Crystal & Space group & Case & observed & Theory & Result \\
\hline
ThSi2-type yttrium disilicide & - & +1.5% (001) biaxial strain, out-of-plane dimension fixed & - & DFT (r2SCAN) & density of states within about 0.2 eV of the Fermi energy 0.424 states/eV per atom; strain energy 5.257 meV atom⁻¹; mean in-plane stress σ$_∥$ (positive = tensile) 2.761 GPa \\
AuInPd$_2$ & P4mm, #99 & - & - & HISS+SOC & density of states within about 0.2 eV of the Fermi energy 0.263 states/eV per atom \\
Ru$_5$IrNi$_3$ & P31m, #157 & - & - & AM05 & density of states within about 0.2 eV of the Fermi energy 1.380 states/eV per atom \\
TaPd$_2$Pt & P4/mmm, #123 & - & - & r2SCAN+SOC & density of states within about 0.2 eV of the Fermi energy 1.225 states/eV per atom \\
BaLu$_2$O$_3$ & P$\bar{3}$m1, #164 & - & - & AM05 & density of states within about 0.2 eV of the Fermi energy 0.374 states/eV per atom; shear modulus (VRH average) 72.39 GPa; VRH Young's modulus 175.1 GPa; elastic tensor component C$_{11}$ 192.8 GPa; elastic tensor component C$_{12}$ 47.07 GPa; elastic tensor component C$_{13}$ 60.69 GPa \\
GePb3C3Sn & R3m & - & - & DFT-LDA & density of states within about 0.2 eV of the Fermi energy 0.413 states/eV per atom \\
ZrTa$_2$C & Cmmm, #65 & (001) plane strained biaxially by +2% & - & hybrid DFT (HSE06) & density of states within about 0.2 eV of the Fermi energy 0.524 states/eV per atom; Fermi velocity averaged over the Fermi surface 4.029 10⁵ m/s; strain energy 17.79 meV atom⁻¹; mean in-plane stress σ$_∥$ (positive = tensile) 8.428 GPa \\
LaSc$_2$Ga$_3$ & P4/mmm, #123 & (001) plane strained biaxially by -1.6% & - & DFT (r2SCAN) & density of states within about 0.2 eV of the Fermi energy 0.449 states/eV per atom; strain energy 3.625 meV atom⁻¹; mean in-plane stress σ$_∥$ (positive = tensile) -1.706 GPa \\
Sc2Rh3In2 & R-3m & - & - & hybrid DFT (HSE06) & density of states within about 0.2 eV of the Fermi energy 0.389 states/eV per atom \\
BaAsSi & P$\bar{6}$m2, #187 & - & - & DFT (r2SCAN) & density of states within about 0.2 eV of the Fermi energy 0.416 states/eV per atom; Fermi velocity averaged over the Fermi surface 7.053 10⁵ m/s; free-carrier plasma energy averaged over all directions 4.953 eV; ħω_p,ab 5.695 eV; ω$_p$ ∥ c 2.958 eV; direction-averaged ρλ 17.09 10⁻¹⁶ Ω m² \\
Mg$_6$Pd$_2$Al & P$\bar{3}$m1, #164 & - & - & DFT (r2SCAN) & density of states within about 0.2 eV of the Fermi energy 0.258 states/eV per atom \\
La$_2$PdSn$_3$ & Cm, #8 & - & - & AM05 & density of states within about 0.2 eV of the Fermi energy 0.629 states/eV per atom \\
LaRh2NiB & P4/mmm & - & - & hybrid DFT (HSE06) & density of states within about 0.2 eV of the Fermi energy 0.121 states/eV per atom; shear modulus (VRH average) 61.88 GPa; VRH Young's modulus 165.6 GPa; elastic tensor component C$_{11}$ 292.1 GPa; elastic tensor component C$_{12}$ 129.0 GPa; elastic tensor component C$_{13}$ 106.1 GPa \\
TiNbGaC & P$\bar{6}$m2, #187 & - & - & rMS-RPBEl & density of states within about 0.2 eV of the Fermi energy 0.303 states/eV per atom \\
ordered VGe$_{0.5}$Si$_{1.5}$ & Amm2, #38 & constrained to the W$_2$GeSi$_3$ lattice & - & MS-PBEl & density of states within about 0.2 eV of the Fermi energy 0.438 states/eV per atom \\
Ba$_2$ZnAgN & P4/mmm, #123 & - & - & DFT (r2SCAN) & density of states within about 0.2 eV of the Fermi energy 0.609 states/eV per atom; free-carrier plasma energy averaged over all directions 4.597 eV; ħω_p,ab 3.888 eV; ω$_p$ ∥ c 5.759 eV; direction-averaged ρλ 14.27 10⁻¹⁶ Ω m²; ρλ perpendicular to the c-axis 19.31 10⁻¹⁶ Ω m² \\
Zn$_2$Al & I4/mmm, #139 & - & - & optB88-vdW & density of states within about 0.2 eV of the Fermi energy 0.275 states/eV per atom; Fermi velocity averaged over the Fermi surface 13.32 10⁵ m/s \\
ZrCrN & P4/nmm, #129 & - & - & OFR2 & density of states within about 0.2 eV of the Fermi energy 0.561 states/eV per atom \\
Rh$_3$NiGa$_2$ & P$\bar{3}$m1, #164 & applied [0001]–[11$\bar{2}$0] shear of +0.75% & - & rVV10 & density of states within about 0.2 eV of the Fermi energy 0.831 states/eV per atom; spin polarization around the Fermi energy -41.24 %; largest on-site spin moment 0.668 μ_B \\
MgTiCuZn & F$\bar{4}$3m, #216 & - & - & rev-vdW-DF2 & density of states within about 0.2 eV of the Fermi energy 0.537 states/eV per atom; Fermi velocity averaged over the Fermi surface 4.180 10⁵ m/s \\
TaWMo$_2$As$_4$ & Pmm2, #25 & - & - & MS-PBEl & density of states within about 0.2 eV of the Fermi energy 0.500 states/eV per atom \\
TiCuGe & P4/nmm, #129 & constrained to the ZrCuGe lattice & - & r2SCAN+SOC & density of states within about 0.2 eV of the Fermi energy 0.565 states/eV per atom \\
TaNi$_2$Cu & I$\bar{4}$m2, #119 & - & - & hybrid DFT (HSE06) & density of states within about 0.2 eV of the Fermi energy 0.811 states/eV per atom; Fermi velocity averaged over the Fermi surface 2.320 10⁵ m/s \\
Hf2TaNbC4 & Cmmm & - & - & DFT (PBEsol) & density of states within about 0.2 eV of the Fermi energy 0.281 states/eV per atom; shear modulus (VRH average) 215.3 GPa; VRH Young's modulus 517.8 GPa; Poisson's ratio (Voigt–Reuss–Hill average) 0.203; polycrystalline P-wave velocity 6.875 km/s; v$_t$ (polycrystal) 4.198 km/s \\
TiMo$_2$ & Cmcm, #63 & - & - & hybrid DFT (HSE06) & density of states within about 0.2 eV of the Fermi energy 0.652 states/eV per atom \\
Zr$_2$Fe$_2$Al & Immm, #71 & uniaxial strain ∥ [100]: +3% & - & DFT (r2SCAN) & density of states within about 0.2 eV of the Fermi energy 0.638 states/eV per atom; strain energy 6.004 meV atom⁻¹; tension-positive uniaxial stress 4.093 GPa \\
TaTiNbAu & P4mm, #99 & constrained to the HfTiNbAu lattice & - & AM05 & density of states within about 0.2 eV of the Fermi energy 0.987 states/eV per atom; Fermi velocity averaged over the Fermi surface 3.346 10⁵ m/s \\
ordered IrNiGe$_{0.5}$Si$_{0.5}$ & P4mm, #99 & - & - & DFT (PBEsol) & density of states within about 0.2 eV of the Fermi energy 0.851 states/eV per atom; shear modulus (VRH average) 59.62 GPa; VRH Young's modulus 165.6 GPa; elastic tensor component C$_{11}$ 297.9 GPa; elastic tensor component C$_{12}$ 220.6 GPa; elastic tensor component C$_{13}$ 204.9 GPa \\
PtCu2 & P-3m1 & - & - & DFT (PBEsol) & density of states within about 0.2 eV of the Fermi energy 0.347 states/eV per atom; Fermi velocity averaged over the Fermi surface 8.453 10⁵ m/s \\
CrGa & Cmcm & - & - & mBEEF & density of states within about 0.2 eV of the Fermi energy 0.826 states/eV per atom; Fermi velocity averaged over the Fermi surface 2.427 10⁵ m/s; spin polarization around the Fermi energy 43.83 %; largest on-site spin moment 1.116 μ_B \\
WSeTe & C2/m, #12 & -3% (100) biaxial strain, out-of-plane dimension fixed & - & rVV10 & density of states within about 0.2 eV of the Fermi energy 0.272 states/eV per atom; strain energy 28.43 meV atom⁻¹; mean in-plane stress σ$_∥$ (positive = tensile) -6.478 GPa \\
L21 Co$_2$FeAl & - & -3% (001) biaxial strain, out-of-plane dimension fixed & CoFe0.5Al0.5 (Pm-3m): ordered moment = 2.68 μB (film, 10 nm, for Fe, 300 K, XMCD sum rules) & hybrid DFT (HSE06) & density of states within about 0.2 eV of the Fermi energy 0.145 states/eV per atom; spin polarization around the Fermi energy 89.65 %; largest on-site spin moment 3.134 μ_B; strain energy 26.10 meV atom⁻¹; mean in-plane stress σ$_∥$ (positive = tensile) -14.03 GPa \\